(0 1 0) CaLaGe₃ surface (Cmcm) | DFT (PBEsol) | workfunction: 2.4 eV
NaTh₂S₃ (P6₃/mmc) | DFT (r2SCAN) | cell volume per atom: 24 A^3/atom
CsMgAs (P4/nmm) | r2SCAN+rVV10 | formation energy: -0.9 eV atom⁻¹
ZrTiSi (P4/nmm) | DFT (r2SCAN) | calculated electronic band gap: 0.0 eV
Mg₁₅AlTe₈Se₈ (R3m) | HSEsol | total magnetic moment per atom: 0.0 Bohr magnetons per atom
Sc4Bi2O (I4/mmm) | DFT (r2SCAN) | total magnetic moment per atom: 0.0 Bohr magnetons per atom
Mg₃Nb₄O₁₂F₂ (C2/c) | hybrid DFT (HSE06) | calculated electronic band gap: 5.2 eV
MgZr4Pt4Au2Pb4Sn (I-4) | hybrid DFT (HSE06) | calculated electronic band gap: 0.4 eV
(101̄4) Zr₂Cu₂Zn₁₅ surface (R3̄m) | DFT (r2SCAN) | workfunction: 4.3 eV
Sr₁₁EuBi₁₂Cu₁₂S₃₆ (Pm) | DFT (r2SCAN) | B0: 51 GPa
RbScZr2O2N2 (P63mc) | DFT (r2SCAN) | cell volume per atom: 13 A^3/atom
inverse spinel Cd2SnO4 (Imma) | DFT (r2SCAN) | hole self-trapping energy: 0.34 eV | ε_STH − ε_VBM: 0.86 eV
SrCuSF (P4/nmm) | HSEsol | total magnetic moment per atom: 0.0 Bohr magnetons per atom
LiMgMn₂Te₄ (I4̄) | DFT (r2SCAN) | formation energy: -0.7 eV atom⁻¹
Sc₁₂V₈C₁₉ (R3̄m) | DFT-LDA | total magnetic moment per atom: 0.0 Bohr magnetons per atom
MgZrRh₂ (P6₃/mmc) | DFT (r2SCAN) | formation energy: -0.6 eV atom⁻¹
RbHf₂N₃ (I4/mmm) | DFT (r2SCAN) | mass per unit volume: 8.60 g/cm³ | formation energy with respect to competing phases: 12 meV atom⁻¹ | cohesion energy: 6.18 eV atom⁻¹
(2 0 1) Fe₂MnSi surface (P4₂/mmc) | DFT (r2SCAN) | E_surf: 1.8 J/m²
BaTa₂O₃(PO₄)₂ (R3̄m) | hybrid DFT (HSE06) | calculated electronic band gap: 4.3 eV
SnGe₉ (I4̄) | hybrid DFT (HSE06) | calculated electronic band gap: 0.6 eV; vs experimental value: Ge0.9Sn0.1 (alloy, Fd-3m): smallest direct gap 0.53 eV (film, 59 nm, 82 K, photovoltage spectroscopy)
Ba₆Cd₂As₂S₅ (R3̄m) | DFT (r2SCAN) | B0: 46 GPa
(112̄0) BiAl₃Te₆ surface (P3̄1c) | DFT (r2SCAN) (remark: may be polar) | E_surf: 0.3 J/m²
Zr₆GeN₂Te (Pmmn) | DFT (r2SCAN) | cell volume per atom: 18 A^3/atom
Pd₇IrS₈ (P4̄) | DFT (r2SCAN) | maximum local magnetic moment: 0.46 Bohr magnetons | magnetic polarization J: 0.00 T | energy by which FM order is favored over the best competing order: -38 meV per magnetic atom
Mg4(SO4)3(SeO4) (P-4m2), (310) surface | DFT (r2SCAN) | E_surf: 0.5 J/m²
Ta8Nb8PbSe7 (P4mm) | r2SCAN+rVV10 | cell volume per atom: 19 A^3/atom
Sc3In3Se4S2 (Cmcm) | r2SCAN+rVV10 | cell volume per atom: 24 A^3/atom
CsY₃Te₄ (R3̄m) | r2SCAN+rVV10 | total magnetic moment per atom: 0.0 Bohr magnetons per atom
LiAg₃Ta₄O₁₂ (Pm) | DFT (r2SCAN) | total magnetic moment per atom: 0.0 Bohr magnetons per atom
Cs23AlTh12Se36 (Cm) | HSEsol | calculated electronic band gap: 1.4 eV
NbNiAg (P4/nmm) | DFT (r2SCAN) | total magnetic moment per atom: 0.0 Bohr magnetons per atom
K₂Y₄(CN₂)₇ (C2/m) | hybrid DFT (HSE06) | calculated electronic band gap: 3.6 eV